DFT results

Calculations on La in I4/mmm with PBEsol+D3 yield a volume of 31.8 A^3/atom. Measurements on La (Fm-3m) find a volume of 37.03 Å³/atom (diffraction).
With MS-PBEl, we obtain for Ru3PtNi2 in P3m1 (remark: doubtful: it includes the strain energy of another functional's geometry) an E$_{f}$ of 0.05 eV/atom.
Calculations on MgSiCo2 in Fm-3m with WC yield an electronic DOS in a window of about ±0.2 eV centered on the Fermi energy of 0.559 states/eV per atom and an average band velocity magnitude at E$_{F}$ of 2.749 10⁵ m/s.
Calculations on Co3Ni7 in C2/m with EAM (force field) yield a bulk modulus B$_{0}$ of 180 GPa.
With LDA, we obtain for AuIn$_{3}$Bi$_{3}$ intermetallic in #42 (at the lattice parameters of CuIn$_{3}$Bi$_{3}$) an electronic DOS in a window of about ±0.2 eV centered on the Fermi energy of 0.430 states/eV per atom.
Calculations on CsInCdCl6 in P312 with r2SCAN yield an average electron effective mass of 0.71 m_0.
Calculations on Co$_{6}$Ga$_{2}$Al intermetallic in #12 with MACE-MPA-0 (machine-learned potential) yield a lowest zone-center optical phonon frequency (negative if imaginary) of -54.92 1/cm.
With SevenNet-l3i5 (machine-learned potential), we obtain for Ta in Fd-3m a bulk modulus B$_{0}$ of 213 GPa. Experimentally, Ta (Im-3m) has a bulk modulus of 200 GPa (300 K).
With HSE06, we obtain for B$_{4}$BiAsSb$_{2}$ in #38 ((001) plane strained biaxially by +0.8%) a theoretical energy band gap of 1.02 eV.
Calculations on PtPdCo$_{6}$Si$_{4}$ (platinum palladium cobalt silicide) in #6 with HSE06 yield a magnetization M of 0.62 μB/atom.
Calculations on Sc$_{3}$Ga$_{2}$Al$_{3}$P$_{8}$ (scandium gallium aluminum phosphide) in #35 ((001) plane strained biaxially by -0.8%) with HSE06 yield a theoretical E$_{g}$^dir of 1.659 eV.
With HSE06, we obtain for NiGeO3 in R-3 (R-3 order with 62% unlike pairs) (remark: not the ground state) a crystallographic density D$_{x}$ of 6.094 g/cm^3, a mean nearest-neighbor separation of 1.861 angstrom, a lattice parameter a of 4.994 angstrom and a c-axis lattice parameter of 27.15 angstrom.
Calculations on delafossite PtCoO$_{2}$ (-1% [1-100] uniaxial strain) with MACE-MPA-0 (machine-learned potential) yield a volume of 10.8 A^3/atom.
With PBEsol+SOC, we obtain for LuMg$_{2}$La intermetallic in #225 a theoretical energy band gap of 0.00 eV.
With r2SCAN, we obtain for CoPdSi$_{2}$ (cobalt palladium silicide) in #26 (at the lattice parameters of PtPdSi$_{2}$) an electronic DOS in a window of about ±0.2 eV centered on the Fermi energy of 0.296 states/eV per atom.
Calculations on Cd$_{3}$STe$_{2}$ in #44 ((001) plane strained biaxially by -2%) with PBEsol yield a strain energy of 3.646 meV/atom and a direction-averaged in-plane stress σ$_{ip}$ (positive for tension) of -0.924 GPa.